- Sn4Ge3 (C2/m), (001) surface, 12.1 Å film: DFT (LDA) work function 4.36 eV
- diindium pentatelluride (I4/m, no. 87): DFT-PBEsol atomic volume 32.9 Å^3/atom [expt.: In2Te5 (C2/c): volume 35.19 Å³/atom (diffraction)]
- ordered AlAs0.125P0.375Sb0.5 (R3m, no. 160): MACE-MPA-0 (machine-learned potential) atomic volume 25.1 Å^3/atom
- GaNO4 (I-4): SevenNet-0 (machine-learned potential) atomic volume 12.2 Å^3/atom
- clinopyroxene MgGeO3 (C2/c), Li substituting for Mg (site 1 of 2), 25% Li: DFT (LDA) M_tot per cell 1 Bohr magnetons, largest atomic spin magnetic moment 0.382 Bohr magnetons
- ordered InTe0.5Se0.5 (R3m, no. 160), sheet, 2 monolayers: r²SCAN+D3(BJ) average electron effective mass 0.16 m_e
- SnSi2Ge3 (P1, no. 1): DFT-PBEsol a 4.057 Å, unit cell dimension b 7.033 Å, c-axis length 10.73 Å
- fluorite-type PtAl2 (Fm-3m): DFT-PBE density of states N(E) averaged over approximately E_F ± 0.2 eV 0.396 states/eV per atom, Fermi velocity averaged over the Fermi surface 9.898 10⁵ m/s